First-principles data

We ran r²SCAN on FeCrF4 [C2/m] and found that its E_form is -2.5 eV atom⁻¹. We ran r²SCAN on AcPdGe2 [Immm, #71] and found that its E_form is -0.8 eV atom⁻¹. When SrZnH4 [I41/a, #88] is calculated with r²SCAN, the E_form is -0.4 eV atom⁻¹. When LaAuO2 [R-3m, #166] is calculated with r²SCAN, the E_form is -2.4 eV atom⁻¹. We ran r²SCAN on rock-salt LaS and found that its E_form is -2.4 eV atom⁻¹. In the lab, it shows a formation enthalpy of -456 kJ/mol (298 K). When CaScGe2 [P21/m, #11] is calculated with r²SCAN, the E_form is -0.8 eV atom⁻¹. When alpha-LiNH2 [I-4, #82] is calculated with r²SCAN+rVV10, the E_form is -0.6 eV atom⁻¹. Measurements on it find a formation enthalpy of -179.5 kJ/mol (single crystal, 298 K). We ran PBEsol on CeNiGa [P-62m, #189] and found that its E_form is -0.6 eV atom⁻¹. When Ca2PI [R-3m, #166] is calculated with r²SCAN+rVV10, the E_form is -1.6 eV atom⁻¹. We ran r²SCAN+rVV10 on Cs2Sn2O3 [Pmmn, #59] and found that its E_form is -1.6 eV atom⁻¹. When La2Sn2O7 [Fd-3m, #227] is calculated with LDA, the E_form is -2.9 eV atom⁻¹. As measured, it has a formation enthalpy of -3091 kJ/mol (drop solution calorimetry with the oxides' enthalpies). We ran r²SCAN+rVV10 on BiMgAsTe4 [P21/m, #11] and found that its E_form is -0.4 eV atom⁻¹. We ran r²SCAN on Ag3Bi5Br12 [R3, #146] and found that its E_form is -0.6 eV atom⁻¹. We ran BEEF-vdW on TiNiGe [Pnma, #62] and found that its E_form is -0.6 eV atom⁻¹. When TbTh2Al5Ge2 [Cmmm, #65] (treated as non-magnetic) is calculated with r²SCAN, the E_form is -0.4 eV atom⁻¹. We ran PBE on AuBe [Pm-3m, #221] and found that its E_form is -0.1 eV atom⁻¹.